{"compound": "Pb2TiSiO6", "space_group": "P4/mmm", "method": "r2SCAN meta-GGA", "hole effective mass (harmonic mean over directions) [mₑ]": 0.421}
{"compound": "orthorhombic SrLaAuSTe2", "space_group": "No. 63", "system": "(001) in-plane biaxial strain of +1.6%, no out-of-plane cell relaxation", "method": "HISS", "calculated Eg (direct) [eV]": 1.713}
{"compound": "hexagonal NaCaP", "space_group": "No. 189", "method": "CAM-B3LYP", "calculated band gap Eg [eV]": 4.91}
{"compound": "hexagonal Co6ZnGaSi4", "space_group": "No. 191", "method": "PET-OMat-S (machine-learned potential)", "remark": "without LO-TO splitting", "top zone-centre optical mode [cm^-1]": 469}
{"compound": "monoclinic Pt4Ag", "space_group": "No. 12", "method": "EAM (force field)", "atomic volume [Å^3/atom]": 15.2}
{"compound": "tetragonal SrMgZnIn2", "space_group": "No. 119", "method": "MACE-MPA-0 (machine-learned potential)", "atomic volume [Å^3/atom]": 26.8}
{"compound": "Ca2ThTe2S2", "space_group": "Cmmm", "method": "r2SCAN+D3(BJ)-ATM", "remark": "doubtful", "relative permittivity εr (electronic contribution, averaged over directions)": 6.319, "long-wavelength index of refraction (isotropic average)": 2.514}
{"compound": "cubic MnGa4", "space_group": "No. 229", "system": "+2% (111) biaxial strain", "method": "r2SCAN meta-GGA", "DOS within ~0.4 eV of EF [states/eV per atom]": 0.256, "highest Γ-point phonon frequency of the simulation cell [cm^-1]": 343.5, "maximum site-projected spin moment [Bohr magnetons]": 2.121, "energy difference ΔE with respect to the unstrained lattice [meV atom⁻¹]": 8.575, "average in-plane normal stress (+ tensile, − compressive) [GPa]": 3.810, "experiment": "MnGa4 (Im-3m): ordered moment 0.8 μB (for Mn, at 1.5 K, by neutron powder diffraction, on a polycrystal)"}